Calculated properties

Task: estimate the vdW-DF2 result for CoNi₂Cl₅Br in Cm.
Answer: formation energy -0.9 eV/atom

Q: What does PET-OMat-S (machine-learned potential) give for BaTl₂ in P6₃/mmc?
A: The formation energy is -0.4 eV/atom.

Task: estimate the r2SCAN result for spinel MgRh₂O₄ (remark: doubtful: it includes the strain energy of another functional's geometry).
Answer: formation energy -1.4 eV/atom

Q: What does PBE give for ordered Cd₀.₅Zn₀.₅S in P3m1?
A: The formation energy is -0.7 eV/atom.

Q: What does PBE give for MnP-type PtGe in Pnma?
A: The formation energy is -0.5 eV/atom.
When it is measured, the formation enthalpy is -90.79 kJ/mol (direct synthesis calorimetry).

Task: estimate the SevenNet-0+D3(BJ) (machine-learned potential) result for Sc₂AlGaO₆ in R3.
Answer: formation energy -3.1 eV/atom

Q: What does PBEsol give for ZrPtGe₂ in Pmn2₁?
A: The formation energy is -0.6 eV/atom.

Task: estimate the rVV10 result for a 2D slab of TaSnSe₄ in P2/m (1 layer) (remark: doubtful: it includes the strain energy of another functional's geometry).
Answer: formation energy -0.4 eV/atom

Task: estimate the MACE-MPA-0 (machine-learned potential) result for BaSrZrRuO₆ in Pmmm.
Answer: formation energy -2.6 eV/atom

Q: What does PBEsol give for Ag₂Au₃In₅ in Pm?
A: The formation energy is -0.1 eV/atom.

Task: estimate the PBEsol result for SiGe₂N₄ in Imma.
Answer: formation energy -0.5 eV/atom

Task: estimate the PBE+D3(BJ) result for ZrMoS₄ in P-6m2.
Answer: formation energy -1.2 eV/atom

Q: What does PBEsol give for CSi₃ in R3m?
A: The formation energy is 0.3 eV/atom.

Q: What does r2SCAN give for AlNbO₄ in P2₁?
A: The formation energy is -3.0 eV/atom.

Q: What does MACE-MPA-0 (machine-learned potential) give for Sc6TiAlN8 in Fm-3m?
A: The formation energy is -1.8 eV/atom.

Q: What does LDA give for MgPbSeTe in R3m (remark: doubtful: it includes the strain energy of another functional's geometry)?
A: The formation energy is -0.7 eV/atom.

Task: estimate the PBEsol result for In₄SbAsP₂ in P-42m (remark: doubtful: it includes the strain energy of another functional's geometry).
Answer: formation energy -0.1 eV/atom

Q: What does LDA give for RuCuAl4 in R-3m?
A: The formation energy is -0.3 eV/atom.

Task: estimate the LDA result for In₄Ga₂Se₃S₃ in Cm (remark: doubtful: it includes the strain energy of another functional's geometry).
Answer: formation energy -0.5 eV/atom

Task: estimate the rev-vdW-DF2 result for a 2D slab of ordered SnSe₀.₅Te₀.₅ in P2₁/m (1 layer).
Answer: formation energy -0.2 eV/atom

Task: estimate the PBE result for MgHgZn₂O₄ in P3m1.
Answer: formation energy -1.4 eV/atom

Q: What does PET-MAD-S 1.6 (machine-learned potential) give for TlGaTe₂ in I4/mcm?
A: The formation energy is -0.5 eV/atom.

Q: What does RPBE give for KRb3Cd4Cl12 in Im-3m (remark: doubtful: it includes the strain energy of another functional's geometry)?
A: The formation energy is -1.4 eV/atom.

Q: What does BLYP give for KMgBi in P4/nmm?
A: The formation energy is -0.6 eV/atom.